Crystal; Space group; System; Theory; Remark; Result; experimental value
La17ScZn17GeSi18; Pmm2, No. 25; -; r²SCAN; -; cell volume per atom 22.3 Å³/atom; -
SrAg2SiS4; I-42m, No. 121; -; r²SCAN+rVV10; -; cell volume per atom 21.5 Å³/atom; -
BaLa7As6S2; Pmmm, No. 47; -; r²SCAN+rVV10; -; "density 5.76 g/cc; formation energy ΔEcp relative to the most competing phases 26 meV per atom; cohesive energy (E_coh) 5.51 eV per atom; electronic DOS g(EF) 0.18 per eV per atom"; -
Sc17Ti4Ta4C21; P-1, No. 2; -; r²SCAN; -; "density 5.24 g/cc; electronic DOS g(EF) 0.203 per eV per atom"; -
Pd3Te2Se6; R-3, No. 148; -; r²SCAN; -; "rigidity modulus 17 GPa; Young's modulus E 47 GPa"; -
Li4MgO3; C2/c, No. 15; -; HSEsol; -; "calculated Eg (direct) 5.96 eV; density 2.33 g/cc; formation energy ΔEcp relative to the most competing phases 70 meV per atom"; -
NbNi2Te3; P21/m, No. 11; -; r²SCAN+rVV10; -; E_f -0.42 eV per atom; -
Al7RuSi16O42(O2)3; P1; -; r²SCAN+rVV10; -; cell volume per atom 11.9 Å³/atom; -
MgCdTe2; I-42d; Li on Mg's site; r²SCAN+rVV10, against HSE06's band edges; -; "dopant acceptor ionization energy EA − EV 0.42 eV; depth ΔE of the deepest defect level from the closer of Ec and Ev 0.42 eV"; -
Zr7RhInAl; P4/mmm, No. 123; -; r²SCAN; -; cell volume per atom 21.1 Å³/atom; -
FePt; I41/amd, No. 141; -; r²SCAN; -; cell volume per atom 14.0 Å³/atom; FePt (P4/mmm): volume = 13.80 Å³/atom (diffraction)
BaVO3Br; Pnma, No. 62; (101) surface; r²SCAN; -; surface energy per unit area 0.21 J/m^2; -
Ba2Ca3B2C3N4; Fmmm; -; HSE06; -; calculated band-gap energy 1.23 eV; -
CaGa2O4; Pna21, No. 33; -; r²SCAN; -; calculated band-gap energy 3.72 eV; -
RbAlTe2; I4/mcm; (110) surface, against: water; band alignment in G0W0 (on r²SCAN's bands); -; "G₀W₀ band-edge margin for HER at pH 7 3.08 eV; hole driving force for water oxidation (G0W0, pH 7) -0.90 eV; G0W0 min(HER margin, OER margin) at pH = 7 -0.90 eV"; -
Ga7BN8; Cm, No. 8; iron-on-gallium substitution (Fe(Ga)); derived from HSE06, and from the study of a defect (r²SCAN, against HSE06's band edges); -; energy separation between the iron acceptor level and the closer band edge 0.79 eV; -
RbTaTeO6; P4122, No. 91; -; HSE06; -; calculated band-gap energy 3.77 eV; -
GaAl15C4O16; Pm, No. 6; -; r²SCAN; -; "rigidity modulus 72 GPa; Young's modulus E 183 GPa"; -
Lu2Se3; Ia-3, No. 206; -; r²SCAN; -; "density 7.14 g/cc; formation energy ΔEcp relative to the most competing phases 37 meV per atom; cohesive energy (E_coh) 5.31 eV per atom"; -
LiCuMgSiSe2S2; P-421m, No. 113; -; r²SCAN; -; cell volume per atom 21.2 Å³/atom; -
Tl2Al2W3MoO16; P3m1; -; r²SCAN+rVV10; -; "density 5.87 g/cc; formation energy ΔEcp relative to the most competing phases 37 meV per atom; cohesive energy (E_coh) 6.04 eV per atom"; -
CaMgPCl; P63mc, No. 186; -; HSE06; -; E_f -1.58 eV per atom; -
normal spinel MgAl2O4; -; -; r²SCAN; -; electronic contribution to the dielectric constant from r2SCAN 2.90; electronic permittivity = 2.95 (square of refractive index, labelled sodium D line)
Pb3Ru3O10; P-3m1, No. 164; -; r²SCAN; -; bulk modulus 150 GPa; -
Mn4OsPd27; Pm-3m, No. 221; -; r²SCAN; the magnetic order is undecided; "maximum local moment m_max 4.27 Bohr magnetons; saturation magnetization 0.02 T; abs((N_↑ − N_↓)/(N_↑ + N_↓)) at EF 1 %; energy by which FM order is favored over the best competing order -10 meV per magnetic atom"; -
Ir31Cu; Pm-3m, No. 221; spin-paired calculation; r²SCAN; -; "density 22.13 g/cc; cohesive energy (E_coh) 6.99 eV per atom; electronic DOS g(EF) 0.748 per eV per atom"; -
Mg2RuCl6; C2/m, No. 12; (001) surface; r²SCAN+rVV10; -; ionization energy 5.80 eV; -
Cu2AsO4; I41/amd, No. 141; -; r²SCAN; -; "rigidity modulus 28 GPa; Young's modulus E 76 GPa"; -
TiAl2; Immm; (013) surface; r²SCAN; -; surface energy per unit area 0.92 J/m^2; -
W9Au6Si16; I4/mmm, No. 139; -; r²SCAN; -; E_f -0.18 eV per atom; -
SrYSc4Ga2Si2S2; Pmmn, No. 59; -; r²SCAN; -; "rigidity modulus 59 GPa; Young's modulus E 143 GPa"; -
UReB4; R-3m, No. 166; -; r²SCAN; -; "density 13.07 g/cc; cohesive energy (E_coh) 6.72 eV per atom; electronic DOS g(EF) 0.40 per eV per atom"; -